| compound | symmetry | case | lab value | method | remark | result |
|---|---|---|---|---|---|---|
| fluorite-type SrCl2 | Fm-3m | - | volume = 28.30 Å³/atom (diffraction) | RPBE | - | mean atomic volume 31 A^3/atom |
| tetragonal NaPdPSe4 | I4/mcm | -0.5% (100) biaxial strain | - | PBE0@PBE | - | computed smallest direct gap 2.788 eV |
| tetragonal SnSb2Te4 | I-4m2 | - | SnSb2Te4 (R-3m): volume = 31.94 Å³/atom (diffraction) | DFT-PBEsol | - | mean atomic volume 33 A^3/atom |
| MnCoPd3Ni3 | P-4m2 | - | - | DFT-PBEsol | - | mean atomic volume 12 A^3/atom |
| C15 TaV2 | Fd-3m | +1.5% strain applied along the [001] axis | - | PET-MAD-S 1.6 (machine-learned potential) | - | energy relative to the unstrained structure 2.300 meV per atom; tension-positive uniaxial stress 3.371 GPa |
| tetragonal HfSiTe (hafnium silicon telluride) | P4/nmm | - | - | r²SCAN+rVV10 | - | lowest zone-centre optic mode frequency (negative when imaginary) 65.36 cm⁻¹ |
| hexagonal CaMg4Zr | P-6m2 | - | - | MACE-MPA-0 (machine-learned potential) | - | bulk modulus B 40 GPa |
| hcp scandium | - | - | volume = 25.00 Å³/atom (diffraction) | DFT (LDA) | doubtful | mean atomic volume 23 A^3/atom |